Task: estimate the DFT (LDA) result for the (100) surface of InGa2As3 (Imm2) (8.1 Å film).
Answer: surface energy 0.7 J/m2

Q: What does DFT (r2SCAN) give for monoclinic InGa₂AlAsN₃ (#8)?
A: The formation energy is -0.4 eV/atom.

Q: What does r2SCAN+D3(BJ) give for a neutral vacant Si site in rhombohedral Li₂Si (#166) (Si-rich limit, 24-atom supercell) (remark: doubtful: it includes the strain energy of another functional's geometry)?
A: The formation energy is 1.3 eV.

Task: estimate the PET-OMat-S (machine-learned potential) result for hexagonal TaAl(112̄0) surface (#187) (d_slab = 8.8 Å).
Answer: surface energy 1.9 J/m2

Task: estimate the PBE+D3(BJ) result for zinc blende gallium arsenide(110) surface (#216) (d_slab = 16.0 Å) (remark: doubtful: it includes the strain energy of another functional's geometry).
Answer: surface energy 0.8 J/m2
Experimentally, it has a surface energy of 0.86 J/m² (zinc-blende, (110) face).

Task: estimate the DFT (PBE) result for a neutral vacant W site in orthorhombic TiWTaC₃ (#44) (supercell of 30 atoms).
Answer: density of states within about 0.4 eV of the Fermi level 0.284 states/eV per atom

Task: estimate the revPBE result for the (11-20) surface of NiTeSe (P3m1) (3.7 Å film).
Answer: ionization energy 4.4 eV

Task: estimate the hybrid DFT (HSE06) result for Ba2FeTaO6 (P4/mmm) (remark: not the ground state).
Answer: net magnetic moment 0.5 μB/atom

Task: estimate the PET-OMat-S+D3(BJ) (machine-learned potential) result for a sheet of WMoS4 (Pmma) (1 layer).
Answer: cleavage energy 0.5 J/m2

Task: estimate the DFT (PBE) result for HfTi2GeO8 (P2/m).
Answer: lattice constant a 4.646 Å, lattice constant b 3.037 Å and lattice constant c 9.329 Å

Task: estimate the DFT (r2SCAN) result for KAuS (Cmcm).
Answer: lattice constant a 6.318 Å, lattice constant b 7.849 Å and lattice constant c 6.674 Å
In experiments on it, a = 6.304, b = 7.85, c = 6.52 Å (diffraction, on the paper's own axes).

Task: estimate the DFT (PBEsol) result for Mn2IrCoGe2 (P-6m2).
Answer: lattice constant a 4.151 Å and lattice constant c 5.183 Å